Simulation summary

- CaAl2S4 (I4/m): r²SCAN ρ 2.206 g/cm³, average nearest-neighbor distance 2.341 angstrom, cell parameter a 7.506 angstrom, c 5.939 angstrom, mean Al-site bond distance (CN = 4) 2.262 angstrom
- Nb2CrFe3 (P63/mmc), -1.2% uniaxial strain along [0001]: PET-OMat-S (machine-learned potential) volume 13.0 A^3/atom
- Li2CdGeS3Se (Cm): PBEsol wavenumber of the lowest-lying optical phonon at the Brillouin zone centre (negative if imaginary) 64.00 1/cm, direction-averaged optical dielectric constant 5.551, static refractive index n(0) averaged over directions 2.356
- CaV2O6 (C2/m): PET-OMAD-S (machine-learned potential) volume 14.8 A^3/atom
- V8CrW3 (C2/m): HSE06 calculated band gap 0.00 eV
- NaYbO2 (R-3m): HSE06 ρ 7.236 g/cm³, average nearest-neighbor distance 2.296 angstrom, cell parameter a 3.316 angstrom, c 16.48 angstrom, mean Na-site bond distance (CN = 6) 2.499 angstrom; vs experiment: a = 3.351, c = 16.523 Å (single crystal, 296 K, single-crystal X-ray diffraction)
- C6H4Br2O2S (Pc): HSE06+BSE ground-state direct-exciton binding energy 1.564 eV, n(589 nm) with excitonic effects 1.949
- NbAu (P4/mmm): r²SCAN (remark: doubtful: two programs disagree under PBEsol) reflectance R at λ = 589 nm 59.66 %, refractive index at 589 nm 2.408, k at 589 nm 3.502, refractive index at 193 nm 2.483, k at 193 nm 2.331
- Co4Pd3Ni3 (P3m1), +1% uniaxial strain along [11-20]: HISS electronic density of states near the Fermi level (within about 0.2 eV) 0.285 states/eV per atom, spin polarisation of the electronic states near the Fermi level -29.06 %, maximum local spin moment 2.439 μ_B
- Ba3CaGe2O9 (P-3m1): MACE-MPA-0 (machine-learned potential) (remark: without LO-TO splitting) maximum zone-center phonon frequency (no LO-TO splitting) 668 1/cm
- ordered In0.875Ga0.125Sb (P-4m2): SCAN (remark: doubtful: it includes the strain energy of another functional's geometry) formation energy -0.17 eV per atom
- Ti3NbC2N2 (R-3m), at 9 GPa: r²SCAN volume change -2.908 %